- L12 Fe3Ga (space group Pm-3m), +1.5% uniaxial strain along [111]: PBEsol+SOC total magnetic moment per atom 1.72 Bohr magnetons per atom
- MnPd2Al4 (space group R-3m): PBEsol total magnetic moment per atom 0.26 Bohr magnetons per atom
- cubic perovskite BaFeO3, -2.4% [111] uniaxial strain: LDA total magnetic moment per atom 0.69 Bohr magnetons per atom [expt.: unstrained BaFeO3 (cubic perovskite, Pm-3m): saturation moment per atom = 0.7 μB (powder, in a saturating field, magnetisation)]
- MnSO4 (space group C2/c): PBEsol (remark: not the ground state) total magnetic moment per atom 0.83 Bohr magnetons per atom
- MnNi2Ga3 (space group P4/mmm), at the lattice parameters of MnNi2Al3: PBEsol total magnetic moment per atom 0.00 Bohr magnetons per atom
- Ti2VSn (space group P42/mmc): HSE06 total magnetic moment per atom 0.00 Bohr magnetons per atom
- ordered Sr0.75Ca0.25NiO2 (space group Pm): HSE06 total magnetic moment per atom 0.50 Bohr magnetons per atom
- Gd3AlO (space group P-4m2), at 3 GPa: HSE12s total magnetic moment per atom 0.00 Bohr magnetons per atom
- MnFe4Pt3Pd4 (space group Pmmm), shear strain of +4.5% between the [100] and [010] directions: v2-sregTM (remark: not the ground state) total magnetic moment per atom 1.54 Bohr magnetons per atom
- Ba2FeTaO6 (barium iron tantalate) (space group P4/mmm): LDA (remark: not the ground state) total magnetic moment per atom 0.40 Bohr magnetons per atom
- Mn3Co (space group P-4m2): PBEsol total magnetic moment per atom 0.00 Bohr magnetons per atom
- BaMnAs (space group P4/nmm), at 4.5 GPa: PBEsol total magnetic moment per atom 0.63 Bohr magnetons per atom
- BaMnCO3F2 (space group P63/m), FM: mTASK total magnetic moment per atom 0.63 Bohr magnetons per atom
- TbNiC2 (space group Amm2): MS-B86bl total magnetic moment per atom 1.49 Bohr magnetons per atom
- MgVBr6 (space group R-3): PBEsol+SOC total magnetic moment per atom 0.13 Bohr magnetons per atom
- Mg7MnO8 (space group P4/mmm), +0.5% [110] uniaxial strain: PBEsol total magnetic moment per atom 0.31 Bohr magnetons per atom
- Rb3RhO4 (space group I4/mmm), -3% uniaxial strain along [100]: revTPSS total magnetic moment per atom 0.25 Bohr magnetons per atom
- MnFe (space group Cmmm): r2SCAN total magnetic moment per atom 3.26 Bohr magnetons per atom
- CoNi4Ru2Al4 (space group P3m1), shear strain of +2.25% between the [11-20] and [1-100] directions: r2SCAN total magnetic moment per atom 0.32 Bohr magnetons per atom
- RbNdS2 (space group R-3m), shear strain of +1.5% between the [0001] and [11-20] directions: TM total magnetic moment per atom 0.75 Bohr magnetons per atom
- TiRuO4 (space group C2/m): r2SCAN total magnetic moment per atom 0.33 Bohr magnetons per atom
- Ni2ZrSnO6 (space group R3), alternating spin-up and spin-down (0001) planes: r2SCAN total magnetic moment per atom 0.00 Bohr magnetons per atom
- KV2S2O (space group P4/mmm), biaxially strained by -0.8% in the (001) plane: r2SCAN total magnetic moment per atom 0.00 Bohr magnetons per atom
- wolframite-type manganese(II) molybdate: HSE06 (remark: not the ground state) total magnetic moment per atom 0.83 Bohr magnetons per atom
- Ba2IrScO6 (space group Fm-3m): BLYP total magnetic moment per atom 0.19 Bohr magnetons per atom
- Ni5Cu7 (space group P3m1), biaxially strained by -2.4% in the (0001) plane: vdW-DF2 total magnetic moment per atom 0.11 Bohr magnetons per atom
- Co3PtNi2 (space group P2/m): LDA total magnetic moment per atom 1.10 Bohr magnetons per atom
- hexagonal close-packed nickel, +1.5% [0001] uniaxial strain: WC total magnetic moment per atom 0.62 Bohr magnetons per atom [expt.: unstrained Ni (Fm-3m): saturation moment per atom = 0.606 μB (at absolute zero)]
- Fe2S3N (space group Pm): HSE06 total magnetic moment per atom 0.17 Bohr magnetons per atom
- Mn3Zn11 (space group Immm), biaxially strained by -2% in the (001) plane: r2SCAN total magnetic moment per atom 0.75 Bohr magnetons per atom
- LiMgFeO3 (space group Imm2), -1.5% [001] uniaxial strain: r2SCAN total magnetic moment per atom 0.00 Bohr magnetons per atom
- CrIr7 (space group Fm-3m), biaxially strained by +1.5% in the (111) plane: HSE06 total magnetic moment per atom 0.16 Bohr magnetons per atom